First-principles data

Compound, Symmetry, Case, Functional, Remark, Result, observed
monoclinic HfZrPt2Se4Te4, #12, -, vdW-DF2, -, volume 29.4 A^3/atom, -
Ag3AsSe4, P-43m, -2.4% biaxial strain in the (111) plane, r2SCAN, -, unit cell dimension a 5.901 angstrom; mass density 5.783 g/cm³; average nearest-neighbour interatomic distance 2.469 angstrom; smallest first-neighbour distance of arsenic 2.384 angstrom; largest As–ligand distance in the first coordination shell 2.391 angstrom; relative change in the (111) interplanar spacing 2.833 %, -
Nb8Ag3Pd, C2/m, -, r2SCAN+SOC, -, D(E) averaged from about 0.4 eV below to about 0.4 eV above EF 0.629 states/eV per atom; formation energy referenced to the Fmmm phases of Nb2Pd and Nb2Ag -1.660 meV per atom, -
hexagonal YHfCu4Al2, #187, -, MACE-MPA-0 (machine-learned potential), -, formation energy from the elements -0.34 eV/atom, -
tetragonal AgCuCdGeS4, #82, -, MN12-L, -, calculated minimum direct band gap 0.621 eV, -
orthorhombic LuPt, #63, -, SevenNet-l3i5 (machine-learned potential), -, volume 21.1 A^3/atom, -
GaPSSe3, P1, -, r2SCAN, -, calculated minimum direct band gap 2.304 eV, -
tetragonal Ca2Mg3La, #123, -, r2SCAN, -, unit cell dimension a 3.880 angstrom; unit cell dimension c 12.55 angstrom; mass density 2.566 g/cm³; average nearest-neighbour interatomic distance 3.440 angstrom, -
orthorhombic lanthanum yttrium sulfide, #63, -, HSE06, -, calculated bandgap 1.62 eV, LaYS3 (P21/m): band gap 2.0 eV (at an unstated temperature)
tetragonal MnOsAl, #129, under uniaxial strain of +2% in the [100] direction, MS2, -, D(E) averaged from about 0.2 eV below to about 0.2 eV above EF 0.743 states/eV per atom, -
tetragonal Mg5SeTe4, #119, under biaxial strain of -3% in the (001) plane, r2SCAN, without LO-TO splitting, highest phonon wavenumber at q = 0 (without LO–TO splitting) 311 1/cm, -
alpha-tungsten diphosphide, -, under biaxial strain of +1.5% in the (100) plane, rMS-RPBEl, -, D(E) averaged from about 0.2 eV below to about 0.2 eV above EF 0.273 states/eV per atom; energy relative to the unstrained structure 7.800 meV per atom; average in-plane stress (tensile positive) 5.702 GPa, -